Ruddlesden–Popper Li₂SrNb₂O₇ in I4/mmm, tetragonal was studied in PET-MAD-S 1.6 (machine-learned potential), where its average volume per atom equals 11.7 Å3/atom. When Li2SrNb2O7 (I4/mmm) is measured, the volume is 11.76 Å³/atom (diffraction).

orthorhombic Sn₂Si₄C₃Ge₃ in Pmm2, orthorhombic was studied in MACE-MPA-0 (machine-learned potential) (remark: without LO-TO splitting), where its ω_max(Γ) equals 640 1/cm.

A-type yttrium(III) oxide in P3̄m1, trigonal was studied in QSGW, where its calculated band-gap energy equals 7.18 eV. In experiments on Y2O3 (Ia-3), the band gap is 5.6 eV (approximate).

Within r²SCAN, triclinic Mg₂SiGeP₂As₂ in P1, triclinic (P1 chemical order, 58% hetero-pairs) is found to have an E_f of -0.42 eV/atom.

Mo3Co2NiSi3 in P3m1 (+2% uniaxial strain along [1-100]) was studied in r²SCAN, where its ⟨ε⊥⟩ equals -0.814 %.

Within r²SCAN, Cs2KIrO6 in Fm-3m is found to have a lowest zone-centre optic mode frequency (negative when imaginary) of 67.23 1/cm.

B-V2O5 in C2/c was studied in sX-LDA, where its calculated band-gap energy equals 2.46 eV. In experiments on V2O5 (Pmmn), the band gap is 2.4 eV.

Within r2SCAN+D3(BJ), monoclinic C₂I₄O₂Pt₂ in C2/c, monoclinic ((010) plane strained biaxially by +0.8%) is found to have a strain energy per atom of 0.141 meV atom⁻¹ and a ⟨σ∥⟩ (tension positive) of 0.095 GPa.